Formula; Space group; System; Theory; Remark; ω_max(Γ) [cm⁻¹]; experiment
BaCaAu2Ag2; P-3m1, no. 164; at 4 GPa; SevenNet-l3i5 (machine-learned potential); without LO-TO splitting; 173; -
Lu2S3; Pnma, no. 62; -; rVV10; without LO-TO splitting; 341; Lu2S3 (R-3c): highest zone-centre phonon 312 cm⁻¹ (doped, highest Raman peak)
CsReCl6; R-3, no. 148; -; r²SCAN; without LO-TO splitting; 371; -
Cu2CdPbS2Te2; Fmm2, no. 42; at 2 GPa; PBEsol; without LO-TO splitting; 286; -
HfRu2Sb; P4/mmm, no. 123; -; PET-MAD-S 1.6 (machine-learned potential); without LO-TO splitting; 200; -
TaMo2SiC4; P3m1, no. 156; -; HSE12; without LO-TO splitting; 752; -
KLiSnS2; C2/m, no. 12; at 4 GPa; r²SCAN; without LO-TO splitting; 504; -
LiTlZrF6; P312, no. 149; -; PBEsol; without LO-TO splitting; 566; -
Pb3MgSeTe3; Amm2, no. 38; -; PET-OMAD-S (machine-learned potential); without LO-TO splitting; 180; -
Cu2HgGeSSe3; Cm, no. 8; -; r²SCAN; without LO-TO splitting; 336; -
Zr4Si2CN; P-3m1, no. 164; -1.5% biaxial strain in the (0001) plane; MACE-MPA-0 (machine-learned potential); without LO-TO splitting; 461; -
PdSnSb; F-43m, no. 216; -; PET-OMat-S (machine-learned potential); without LO-TO splitting; 116; -
GeSi11; Pmm2; -; GFN1-xTB (tight binding); without LO-TO splitting; 441; -
B2PSb; P-4m2, no. 115; on the lattice of B2PAs; HSE06; without LO-TO splitting; 835; -
4H-Ge; -; -2.4% uniaxial strain along [11-20], other dimensions held; LDA; without LO-TO splitting; 298; unstrained Ge (Fd-3m): highest zone-centre phonon 301 cm⁻¹ (Raman spectroscopy)
GaB2NAs2; P3m1; -; PBEsol; without LO-TO splitting; 909; -
AgCuAl2O4; P-6m2, no. 187; -3.6% biaxial strain in the (0001) plane; PBEsol; without LO-TO splitting; 855; -
CuAlSi2O6; R32, no. 155; -; SevenNet-0 (machine-learned potential); without LO-TO splitting; 821; -
CoPS; Pmn2_1, no. 31; -1% uniaxial strain along [100]; r²SCAN; without LO-TO splitting; 471; -
Cd2Hg2Se3Te; R3m, no. 160; -; PBEsol+D3; without LO-TO splitting; 214; -
PbCdSn2Se4; Pmmm, no. 47; +1.12% shear strain between [100] and [010]; r²SCAN; without LO-TO splitting; 149; -
Al2SeS; P3m1, no. 156; -; rVV10; without LO-TO splitting; 458; -
Hg5Se4Te; R3m; +2.4% uniaxial strain along [0001], other dimensions held; SevenNet-0 (machine-learned potential); without LO-TO splitting; 151; -
Ti2Rh2AsP; P-4m2; -; SevenNet-0 (machine-learned potential); without LO-TO splitting; 249; -